## orthorhombic AuCu5 [No. 59], +1.5% axial strain in the [001] direction
GGA-PBEsol results
volume: 12.4 Å³/atom

## tetragonal HgInGa4Se8 [No. 111]
PET-MAD-S 1.6 (machine-learned potential) results
volume: 26.3 Å³/atom

## BaCoBi2 [Cmcm], spins alternating (100) planes
GGA-PBEsol results
volume: 27.4 Å³/atom

## cubic CsTlRuCl6 [No. 216]
SevenNet-l3i5 (machine-learned potential) results
volume: 30.0 Å³/atom

## monoclinic Pb5SnSe6 [No. 12]
MACE-MPA-0 (machine-learned potential) results
volume: 29.8 Å³/atom

## body-centered cubic Ag, +3.6% axial strain in the [001] direction
GGA-PBEsol results
volume: 16.7 Å³/atom
measured: unstrained Ag (Fm-3m): volume 16.87 Å³/atom (diffraction)

## orthorhombic C10H6As4Se4 [No. 69]
HSE06+D3(BJ) results
volume: 16.5 Å³/atom

## Sc3Cu [Cmcm]
GGA-PBEsol results
volume: 20.4 Å³/atom

## Ba2PtHgN [P4/mmm]
BEEF-vdW results
volume: 27.5 Å³/atom

## monoclinic C3Cl3N3 [No. 15], pressure: 4 GPa
rVV10 results
volume: 14.2 Å³/atom
measured: C3Cl3N3 (Pmmn) at ambient pressure: volume 21.63 Å³/atom (diffraction)

## cubic LiCo2Si [No. 225]
SevenNet-0 (machine-learned potential) results
volume: 10.3 Å³/atom

## trigonal Ta2Mo2CN3 [No. 156], +0.5% axial strain in the [0001] direction
GGA-PBEsol results
volume: 10.4 Å³/atom

## orthorhombic CI4 [No. 36]
r2SCAN+D3(BJ) results
volume: 39.3 Å³/atom

## trigonal Be4CdSe5 [No. 156]
GFN1-xTB (tight binding) results
volume: 19.1 Å³/atom

## rhombohedral GdYAs2 [No. 166]
GGA-PBEsol results
volume: 24.1 Å³/atom

## tetragonal TiCo5Al4 [No. 123]
PET-OMat-S (machine-learned potential) results
volume: 11.9 Å³/atom

## monoclinic SiH2Br2 [No. 15]
PBEsol+D3(BJ) results
remark: doubtful: it relaxed to a cell whose proportions differ from the given one's by over 8%
volume: 19.1 Å³/atom

## orthorhombic IrB [No. 63]
r²SCAN results
volume: 11.5 Å³/atom

## Ca2CdPt4Ge3 [P-4m2]
MS-B86bl results
volume: 19.4 Å³/atom

## orthorhombic GeBi2S2Te2 [No. 25], pressure: 2 GPa
PET-OMat-S (machine-learned potential) results
volume: 28.7 Å³/atom

## orthorhombic Sr2Cu3O5 [No. 65]
GGA-PBEsol results
volume: 13.0 Å³/atom

## trigonal H2Ca2O3 [No. 164], +0.8% axial strain in the [11-20] direction
r2SCAN+rVV10 results
volume: 11.8 Å³/atom

## rhombohedral Ta4C3P [No. 166]
r²SCAN results
volume: 12.3 Å³/atom

## hexagonal UFeGa [No. 189]
PET-OMat-S (machine-learned potential) results
volume: 16.4 Å³/atom

## monoclinic C34H24Se2 [No. 15]
rVV10 results
volume: 9.9 Å³/atom

## trigonal MoSn2S5Se [No. 156]
rev-vdW-DF2 results
volume: 21.6 Å³/atom

## CSe2 [P42/mnm]
r2SCAN+rVV10 results
volume: 30.4 Å³/atom

## trigonal Al5InP2As4 [No. 156]
r²SCAN results
volume: 22.9 Å³/atom

## OsO4 [I-42m], at 2 GPa
r2SCAN+D3(BJ) results
volume: 14.0 Å³/atom
measured: OsO4 (C2) at ambient pressure: volume 16.43 Å³/atom (diffraction)

## K2NiF4-type Ca2GeO4 [I4/mmm], +1.5% uniaxial strain along [110]
r²SCAN results
volume: 11.8 Å³/atom
measured: unstrained Ca2GeO4 (Pnma): volume 14.46 Å³/atom (295 K, diffraction)

## monoclinic Si3C4 [No. 12]
GFN1-xTB (tight binding) results
volume: 10.6 Å³/atom

## Zr5Se4 [I4/m]
r²SCAN results
volume: 22.2 Å³/atom